Simulation summary

## BaMnWO6 [#149]
GGA-PBEsol results
remark: without LO-TO splitting
highest phonon wavenumber at q = 0 (without LO–TO splitting): 781 1/cm

## KBaBi [F-43m]
DFT-LDA results
remark: without LO-TO splitting
highest phonon wavenumber at q = 0 (without LO–TO splitting): 112 1/cm

## VGa2 [#180]
GGA-PBEsol results
remark: without LO-TO splitting
highest phonon wavenumber at q = 0 (without LO–TO splitting): 296 1/cm

## AsIn2AlO6 [#146]
CHGNet 0.3.0 (machine-learned potential) results
remark: without LO-TO splitting
highest phonon wavenumber at q = 0 (without LO–TO splitting): 668 1/cm

## Y2TiCoSi2 [P-4m2]
PET-OMat-S (machine-learned potential) results
remark: without LO-TO splitting
highest phonon wavenumber at q = 0 (without LO–TO splitting): 373 1/cm

## Ti5Au7 [#12]
MACE-MPA-0 (machine-learned potential) results
remark: without LO-TO splitting
highest phonon wavenumber at q = 0 (without LO–TO splitting): 210 1/cm

## Ti4N2O5 [I4cm], on the lattice of Zr4N2O5
r²SCAN results
remark: without LO-TO splitting
highest phonon wavenumber at q = 0 (without LO–TO splitting): 757 1/cm

## HgAlSbSe [#160]
PET-OMat-S (machine-learned potential) results
remark: without LO-TO splitting
highest phonon wavenumber at q = 0 (without LO–TO splitting): 334 1/cm

## MgCdHgTe3 [#20]
GGA-PBEsol results
remark: without LO-TO splitting
highest phonon wavenumber at q = 0 (without LO–TO splitting): 253 1/cm

## AgSO3 [#11]
SevenNet-0 (machine-learned potential) results
remark: doubtful: it relaxed to a cell whose proportions differ from the given one's by over 8%; without LO-TO splitting
highest phonon wavenumber at q = 0 (without LO–TO splitting): 1072 1/cm

## TaMoN2 [#187]
PET-OMat-S (machine-learned potential) results
remark: without LO-TO splitting
highest phonon wavenumber at q = 0 (without LO–TO splitting): 607 1/cm

## Sn4Ge2S3Te3 [P3m1]
PET-OMat-S (machine-learned potential) results
remark: without LO-TO splitting
highest phonon wavenumber at q = 0 (without LO–TO splitting): 218 1/cm

## Na2ScTiSe4 [P2/m]
SevenNet-0 (machine-learned potential) results
remark: without LO-TO splitting
highest phonon wavenumber at q = 0 (without LO–TO splitting): 238 1/cm

## CO2 [P42/mnm], at 4 GPa
r2SCAN+rVV10 results
remark: without LO-TO splitting
highest phonon wavenumber at q = 0 (without LO–TO splitting): 2374 1/cm
observed: CO2 (alpha-CO2 (cubic), Pa-3): highest zone-centre phonon = 2344 cm⁻¹ (film, 65 K, infrared transmission spectroscopy)

## PbNiC2O6 [#166]
SevenNet-l3i5 (machine-learned potential) results
remark: without LO-TO splitting
highest phonon wavenumber at q = 0 (without LO–TO splitting): 1356 1/cm

## NiAg2Al3 [#156]
MACE-MPA-0 (machine-learned potential) results
remark: without LO-TO splitting
highest phonon wavenumber at q = 0 (without LO–TO splitting): 302 1/cm

## Nb2FeZn [P4/mmm]
GGA-PBEsol results
remark: without LO-TO splitting
highest phonon wavenumber at q = 0 (without LO–TO splitting): 219 1/cm

## In6GaAs7 [R3]
MACE-MPA-0 (machine-learned potential) results
remark: without LO-TO splitting
highest phonon wavenumber at q = 0 (without LO–TO splitting): 226 1/cm

## CaLaAlSn [#38]
GGA-PBEsol results
remark: without LO-TO splitting
highest phonon wavenumber at q = 0 (without LO–TO splitting): 250 1/cm

## FePd3 [#139]
GGA-PBEsol results
remark: without LO-TO splitting
highest phonon wavenumber at q = 0 (without LO–TO splitting): 225 1/cm

## NbMoMgC [#164]
GGA-PBEsol results
remark: without LO-TO splitting
highest phonon wavenumber at q = 0 (without LO–TO splitting): 668 1/cm

## FePt3Pd12 [#123]
EAM (force field) results
remark: without LO-TO splitting
highest phonon wavenumber at q = 0 (without LO–TO splitting): 220 1/cm

## RbPrTe2 [#166]
SevenNet-0 (machine-learned potential) results
remark: without LO-TO splitting
highest phonon wavenumber at q = 0 (without LO–TO splitting): 115 1/cm

## CsInZnF6 [P312]
PET-MAD-S 1.6+D3(BJ) (machine-learned potential) results
remark: without LO-TO splitting
highest phonon wavenumber at q = 0 (without LO–TO splitting): 482 1/cm

## Y2ZnIn [#123]
PET-MAD-S 1.6 (machine-learned potential) results
remark: without LO-TO splitting
highest phonon wavenumber at q = 0 (without LO–TO splitting): 152 1/cm

## Lu2FeGaC [#123]
HSE results
remark: without LO-TO splitting
highest phonon wavenumber at q = 0 (without LO–TO splitting): 749 1/cm

## Pt5CuP [P4/mmm]
DFT-LDA results
remark: without LO-TO splitting
highest phonon wavenumber at q = 0 (without LO–TO splitting): 366 1/cm

## CsMg3ZnSbAs2 [#25]
PET-OMat-S (machine-learned potential) results
remark: without LO-TO splitting
highest phonon wavenumber at q = 0 (without LO–TO splitting): 290 1/cm

## AgNi2InSb [P3m1]
PET-OMat-S (machine-learned potential) results
remark: without LO-TO splitting
highest phonon wavenumber at q = 0 (without LO–TO splitting): 220 1/cm

## LaScH2ClI3 [#156]
rVV10 results
remark: without LO-TO splitting
highest phonon wavenumber at q = 0 (without LO–TO splitting): 1135 1/cm

## Al5N3As2 [C2]
MACE-MPA-0+D3(BJ) (machine-learned potential) results
remark: without LO-TO splitting
highest phonon wavenumber at q = 0 (without LO–TO splitting): 623 1/cm

## Ta2MoO6 [P-31m]
MACE-MPA-0 (machine-learned potential) results
remark: without LO-TO splitting
highest phonon wavenumber at q = 0 (without LO–TO splitting): 611 1/cm